Simulation summary

r2SCAN predicts that CoCu5Al4 (space group P3m1) has an atomic volume of 13.0 Å³/atom. PET-OMat-S (machine-learned potential) gives TiCrV2 (space group P4/mmm, tetragonal) an atomic volume of 13.7 Å³/atom. PET-OMAD-S (machine-learned potential) gives Y2InSc4N7 (space group R-3m, rhombohedral) (at 4.5 GPa) an atomic volume of 11.9 Å³/atom. HSE06 predicts that Ir7Cu (space group Fm-3m, cubic) (-1% biaxial strain in the (001) plane) has an atomic volume of 13.7 Å³/atom. PBEsol predicts that Ta3Nb4C2N5 (space group R3m) (at 4 GPa) has an atomic volume of 10.6 Å³/atom. r2SCAN predicts that Zn2Pd5Cd (space group P4_2/mmc, tetragonal) has an atomic volume of 15.1 Å³/atom. rev-vdW-DF2 predicts that Mo2SSe3 (space group Cm, monoclinic) has an atomic volume of 20.6 Å³/atom. PBEsol predicts that CrN (space group I4/mmm) (+2% biaxial strain in the (110) plane) has an atomic volume of 8.7 Å³/atom. In the lab, unstrained CrN (Fm-3m) shows a volume of 8.92 Å³/atom (diffraction). HSE06 predicts that CoRbC4O4 (space group I-4, tetragonal) has an atomic volume of 19.0 Å³/atom. Experimentally, CoRbC4O4 (C2/c) has a volume of 19.09 Å³/atom (diffraction). r2SCAN+D4 gives In2Al4N5P (space group P3m1) an atomic volume of 13.4 Å³/atom. HSE06 predicts that SnIn2SrO6 (space group R-3, rhombohedral) (+0.5% biaxial strain in the (0001) plane) has an atomic volume of 15.7 Å³/atom. PBEsol gives NdKO2 (space group R-3m, rhombohedral) an atomic volume of 16.9 Å³/atom. SevenNet-l3i5 (machine-learned potential) predicts that Zn4NiAuGa2 (space group P4/mmm) has an atomic volume of 15.4 Å³/atom. r2SCAN+D3(BJ)-ATM predicts that C2N2S (space group Pbca, orthorhombic) (+2% biaxial strain in the (100) plane) has an atomic volume of 17.6 Å³/atom. As measured, unstrained C2N2S (Pbca) has a volume of 18.88 Å³/atom (diffraction). PET-OMAD-S (machine-learned potential) predicts that CoFeY2Ge4 (space group C2, monoclinic) (+1.5% biaxial strain in the (001) plane) has an atomic volume of 17.4 Å³/atom. PBEsol gives CuAuAl2Se4 (space group I-4) (at 1 GPa) an atomic volume of 22.2 Å³/atom. r2SCAN predicts that AlZn2AgTe4 (space group I-42m, tetragonal) has an atomic volume of 29.6 Å³/atom. CHGNet 0.3.0 (machine-learned potential) gives CsScMnI6 (space group P312) (+3% biaxial strain in the (0001) plane) an atomic volume of 49.0 Å³/atom. r2SCAN+D3(BJ) predicts that Al3InP3As (space group P3m1, trigonal) has an atomic volume of 22.1 Å³/atom. r2SCAN+rVV10 gives HgClI (space group P2_1/m, monoclinic) an atomic volume of 34.6 Å³/atom. PET-OMat-S (machine-learned potential) gives Cu9Mn2Sb (space group P4/mmm, tetragonal) (at 4.5 GPa) an atomic volume of 12.8 Å³/atom. HSE06 gives Mg2CsI5 (space group C2, monoclinic) an atomic volume of 48.6 Å³/atom. MACE-MPA-0 (machine-learned potential) gives BaGe3Te4 (space group Pm, monoclinic) an atomic volume of 32.5 Å³/atom. PBEsol predicts that AlMnB (space group Cmmm, orthorhombic) has an atomic volume of 10.8 Å³/atom. PET-MAD-S 1.6 (machine-learned potential) gives ZrTi2VC4 (space group C2/m) (-1.2% biaxial strain in the (001) plane) an atomic volume of 10.5 Å³/atom. PBEsol predicts that VGaCu2S4 (space group I-4, tetragonal) has an atomic volume of 18.2 Å³/atom. SevenNet-l3i5 (machine-learned potential) gives Sn2SrBa2O7 (space group I4/mmm, tetragonal) (at 5 GPa) an atomic volume of 15.1 Å³/atom. r2SCAN+rVV10 predicts that CTl4Cl6O (space group R3m, rhombohedral) has an atomic volume of 27.8 Å³/atom. PBEsol predicts that Ru7Ni2 (space group Immm, orthorhombic) has an atomic volume of 12.8 Å³/atom. r2SCAN predicts that Zn2AgSc3 (space group P-3m1, trigonal) has an atomic volume of 19.1 Å³/atom. GFN1-xTB (tight binding) gives Al2In4P5As (space group P3m1, trigonal) (-1.6% biaxial strain in the (0001) plane) an atomic volume of 24.2 Å³/atom. PET-OMAD-S (machine-learned potential) gives Pt3Cu3Rh2 (space group C222, orthorhombic) an atomic volume of 13.4 Å³/atom.